Simulation summary

| crystal | symmetry | case | functional | remark | V/N [Å^3/atom] | experimental value |
|---|---|---|---|---|---|---|
| Ag3Rh3Ir6Al4 | #8 | - | r2SCAN | - | 14.5 | - |
| Pb2Hg3S4Se | R3m | - | PBEsol | - | 29.5 | - |
| RuPtAgAl | #216 | - | PET-OMat-S (machine-learned potential) | - | 15.4 | - |
| CoPt12Ni3 | #123 | - | EAM (force field) | - | 13.9 | - |
| Fe5Hg | #65 | - | PBEsol | - | 12.6 | - |
| Pt2Si | P63/mmc | - | PET-OMat-S (machine-learned potential) | - | 15.2 | Pt2Si (I4/mmm): volume = 15.49 Å³/atom (diffraction) |
| γ-TiAl | P4/mmm | - | r2SCAN | - | 16.1 | - |
| BeCd3Se2Te2 | #25 | - | r2SCAN | - | 28.6 | - |
| H-type lanthanum disilicate | - | uniaxial [010] strain of +1.6% | MACE-MPA-0 (machine-learned potential) | - | 13.8 | unstrained La2Si2O7 (P-1): volume = 13.17 Å³/atom (diffraction) |
| Ga3AlNAs3 | #160 | - | PET-MAD-S 1.6 (machine-learned potential) | - | 19.8 | - |
| CaReF6 | #148 | - | SevenNet-0 (machine-learned potential) | doubtful | 19.3 | - |
| C8H26Al2N4 | #2 | 4.5 GPa | r²SCAN+D4 | - | 6.7 | - |
| CaInSn | #194 | 2 GPa | r²SCAN+SOC | - | 25.8 | - |
| Hg2WMoN4 | #187 | - | r2SCAN | - | 13.0 | - |
| NaLuTe2 | #156 | ordered P3m1 structure with 25% unlike-atom pairs | PBEsol | - | 29.2 | - |
| 27H-silicon carbide | - | (0001)-plane biaxial strain: -0.5% | PBEsol | - | 10.2 | unstrained SiC (R3m): volume = 10.33 Å³/atom (diffraction) |